formula	symmetry	case	method	remark	ΔH$_{f}$ [eV per atom]	measured
Sc$_{3}$AlIn$_{2}$N$_{6}$	Cm, monoclinic	-	DFT-PBEsol	-	-1.13	-
YScAl$_{3}$N$_{5}$	Imm2, orthorhombic	-	DFT-PBE	-	-1.22	-
WMoTe4	P21/m	-	SCAN	doubtful: it includes the strain energy of another functional's geometry	-0.13	-
Sn$_{2}$GeSSe$_{5}$	Cm, monoclinic	two-dimensional crystal, 1L nanosheet	PBE+D3(BJ)	-	-0.22	-
HfSn$_{3}$O$_{8}$	P2/m, monoclinic	-	rSCAN	doubtful: it includes the strain energy of another functional's geometry	-2.41	-
RuRhAl$_{2}$	P4/mmm, tetragonal	-	DFT (r2SCAN)	-	-0.98	-
PtSSe	P2$_{1}$/m, monoclinic	two-dimensional crystal, 1L nanosheet	PBE+rVV10L	doubtful: it includes the strain energy of another functional's geometry	-0.32	-
Zn$_{5}$S$_{4}$Se	R3m, rhombohedral	-	DFT-PBEsol	-	-0.78	-
InAlN$_{2}$	Pna2$_{1}$, orthorhombic	-	DFT (r2SCAN)	-	-0.90	-
Mg3Sn2SiN6	P31m	-	PW91	doubtful: it includes the strain energy of another functional's geometry	-0.50	-
BaMoAsPO$_{8}$	Cm, monoclinic	-	MS2	doubtful: it includes the strain energy of another functional's geometry	-2.19	-
Pt$_{4}$Al$_{3}$Ge	R3, rhombohedral	-	PW91	doubtful: it includes the strain energy of another functional's geometry	-0.81	-
Cs2InAlCl6	Fm-3m	-	SevenNet-0+D3(BJ) (machine-learned potential)	-	-1.80	-
Hf$_{3}$S$_{3}$Te$_{2}$Se	P31m, trigonal	-	DFT-PBE	doubtful: it includes the strain energy of another functional's geometry	-1.26	-
CsYHgS3	Cmcm	-	DFT-PBEsol	-	-1.34	-
NbNi3	Pmmn	-	DFT (LDA)	doubtful: it includes the strain energy of another functional's geometry	-0.30	formation enthalpy -127.2 kJ/mol (powder, calorimetry)
Ge3Sn5	Cm	-	DFT-PBEsol	-	0.03	-
Ga$_{6}$Te$_{3}$Se$_{2}$S	-	two-dimensional crystal	DFT-PBEsol	-	-0.41	-
Pt$_{3}$Se$_{4}$S$_{2}$	R3, rhombohedral	-	optB88-vdW	doubtful: it relaxed to a cell whose proportions differ from the given one's by over 8%	-0.42	-
Ta$_{2}$NbC$_{3}$	Immm, orthorhombic	-	PET-MAD-S 1.6 (machine-learned potential)	-	-0.73	-
rock-salt titanium(III) nitride	Fm$\bar{3}$m, cubic	-	DFT-PBEsol	-	-1.96	formation enthalpy -337.6 kJ/mol, or -1.749 eV/atom (298.15 K)
γ′-Cu$_{3}$Al	-	-	DFT (LDA)	doubtful: it includes the strain energy of another functional's geometry	-0.18	Cu3Al (phase not stated): formation enthalpy -16.8 kcal/mol (298 K)
Lu2O3	R-3c	-	DFT-PBEsol	-	-3.57	Lu2O3 (C-type, Ia-3): formation enthalpy -1878 kJ/mol
LaScAs2O8	I-4m2	-	DFT-PBEsol	-	-2.19	-
CsCl-type SmCd	Pm-3m	-	DFT (r2SCAN)	doubtful: it includes the strain energy of another functional's geometry	-0.31	-
PtNi$_{3}$GeSi	P3m1, trigonal	-	PET-OMat-S (machine-learned potential)	-	-0.38	-
ScTaPbGe$_{3}$	C2, monoclinic	-	PET-OMAD-S (machine-learned potential)	-	-0.17	-
LiBaGaP2	I-4m2	-	DFT-PBEsol	-	-0.82	-
GeSi$_{2}$N$_{4}$	P2$_{1}$/m, monoclinic	-	PET-MAD-S 1.6 (machine-learned potential)	-	-0.93	-
Al$_{3}$GaTe$_{4}$	I$\bar{4}$2m, tetragonal	-	AM05	-	-0.08	-
AgCu	P4/nmm, tetragonal	-	PET-OMat-S (machine-learned potential)	-	0.06	-
C38-type manganese aluminum germanide	-	-	DFT-PBE	doubtful: it includes the strain energy of another functional's geometry	-0.21	-